high-temperature V₃O₅ by optB88-vdW//rev-vdW-DF2 (remark: not checked against measurements; open d shells are described poorly without a U) -> ΔH_f -2.6 eV atom⁻¹; vs observed: V3O5 (P2/c): formation enthalpy -1933 kJ/mol (298 K)
TiN (Fm-3m) by DFT (r2SCAN) -> ΔH_f -1.9 eV atom⁻¹; vs observed: formation enthalpy -338 kJ/mol, or -1.75 eV/atom (rock-salt (B1), 293 K)
Ta₃P (No. 133) by RPBE//rev-vdW-DF2 (remark: not checked against measurements) -> ΔH_f (from solid Ta and black phosphorus) -0.6 eV atom⁻¹
skutterudite CoP₃ by rev-vdW-DF2 (remark: not checked against measurements) -> ΔH_f (from solid Co and black phosphorus) -0.5 eV atom⁻¹
Zr₃Al (No. 221) by RPBE//rev-vdW-DF2 -> ΔH_f -0.3 eV atom⁻¹
cubic V₃Si by optB88-vdW//rev-vdW-DF2 -> ΔH_f -0.4 eV atom⁻¹; vs observed: formation enthalpy -36.9 kcal/mol (298 K)
Cu3Au-type TiZn₃ by RPBE//rev-vdW-DF2 (remark: not checked against measurements) -> ΔH_f -0.2 eV atom⁻¹
rutile IrO₂ by r2SCAN+rVV10//rev-vdW-DF2 (remark: not checked against measurements) -> ΔH_f -1.0 eV atom⁻¹; vs observed: formation enthalpy -249.4 kJ/mol (tetragonal, 298 K)
rock-salt VC (Fm-3m) by rev-vdW-DF2 (remark: not checked against measurements) -> ΔH_f -0.5 eV atom⁻¹; vs observed: formation enthalpy -100.8 kJ/mol (cubic, 298 K)
Nb₃Cl₇ (No. 64) by rev-vdW-DF2 (remark: not checked against measurements) -> ΔH_f -1.4 eV atom⁻¹
beta-Ta₂H (No. 21) by RPBE//rev-vdW-DF2 (remark: not checked against measurements) -> ΔH_f -0.1 eV atom⁻¹; vs observed: Ta2H (phase not stated): formation enthalpy -32.6 kJ/mol (single crystal, 298 K)
CoP2 (P21/c) by r2SCAN+rVV10//rev-vdW-DF2 (remark: not checked against measurements) -> ΔH_f (from solid Co and black phosphorus) -0.6 eV atom⁻¹
Nb₃Cl₈ (No. 164) by RPBE//rev-vdW-DF2 (remark: not checked against measurements; open d shells are described poorly without a U) -> ΔH_f -1.2 eV atom⁻¹; vs observed: formation enthalpy -1610 kJ/mol, or -1.52 eV/atom (Nb3Cl8 type)
NbBr₄ (No. 12) by optB88-vdW//rev-vdW-DF2 (remark: not checked against measurements) -> ΔH_f (from solid Nb and Br₂ gas) -1.2 eV atom⁻¹
tetragonal WSi₂ by rev-vdW-DF2 in VASP -> ΔH_f -0.3 eV atom⁻¹; vs observed: formation enthalpy -0.318 eV/atom (C11 tetragonal)
r-TiAl₂ by r2SCAN+rVV10//rev-vdW-DF2 -> ΔH_f -0.5 eV atom⁻¹
Ir₂Al₉ (No. 14) by r2SCAN+rVV10//rev-vdW-DF2 -> ΔH_f -0.5 eV atom⁻¹
Sc₂C (No. 164) by RPBE//rev-vdW-DF2 (remark: not checked against measurements) -> ΔH_f -0.4 eV atom⁻¹
Ni₂B (No. 140) by r2SCAN+rVV10//rev-vdW-DF2 (remark: not checked against measurements) -> ΔH_f -0.3 eV atom⁻¹; vs observed: formation enthalpy -63.8 kJ/mol (tetragonal, 298 K)
AlB2-type TiB₂ by rev-vdW-DF2 (remark: not checked against measurements) -> ΔH_f -1.1 eV atom⁻¹; vs observed: formation enthalpy -70 kcal/mol (298 K)
TaB2 (P6/mmm) by optB86b-vdW on r2SCAN geometries -> ΔH_f -0.7 eV atom⁻¹; vs observed: formation enthalpy -209.2 kJ/mol (hexagonal, 298 K)
tetragonal Zn₃P₂ by rev-vdW-DF2 (remark: not checked against measurements) -> ΔH_f (from solid Zn and black phosphorus) -0.2 eV atom⁻¹
WCl3 (R-3) by r2SCAN+rVV10//rev-vdW-DF2 (remark: not checked against measurements; has imaginary modes; open d shells are described poorly without a U) -> ΔH_f -1.0 eV atom⁻¹
WC-type RuB by rev-vdW-DF2 (remark: not checked against measurements) -> ΔH_f -0.3 eV atom⁻¹
Pt₂Al₃ (No. 164) by RPBE//rev-vdW-DF2 -> ΔH_f -1.0 eV atom⁻¹; vs observed: formation enthalpy -475 kJ/mol (quoted from the de Boer and Pretorius compilations)
IrF₄ (No. 43) by optB88-vdW//rev-vdW-DF2 (remark: not checked against measurements; open d shells are described poorly without a U) -> ΔH_f -1.5 eV atom⁻¹
cubic RuO₄ by RPBE//rev-vdW-DF2 (remark: not checked against measurements) -> ΔH_f -0.6 eV atom⁻¹; vs observed: RuO4 (phase not stated): formation enthalpy -239.3 kJ/mol
Nb₄N₅ (No. 87) by r2SCAN+rVV10//rev-vdW-DF2 (remark: not checked against measurements) -> ΔH_f -1.3 eV atom⁻¹
IrAl (No. 221) by PBEsol on rescaled r2SCAN geometries -> ΔH_f -0.9 eV atom⁻¹; vs observed: formation enthalpy -185 kJ/mol (give or take 0.018, by direct synthesis calorimetry)
Ti₇Cl₁₆ (No. 58) by r2SCAN+rVV10//rev-vdW-DF2 (remark: not checked against measurements; open d shells are described poorly without a U; a lower electronic state may exist) -> ΔH_f -1.9 eV atom⁻¹
Nb₃Si₂ (No. 127) by RPBE//rev-vdW-DF2 -> ΔH_f -0.6 eV atom⁻¹
PtI3 (C2/c) by rev-vdW-DF2 (remark: not checked against measurements) -> ΔH_f (from solid Pt and I₂ gas) -0.4 eV atom⁻¹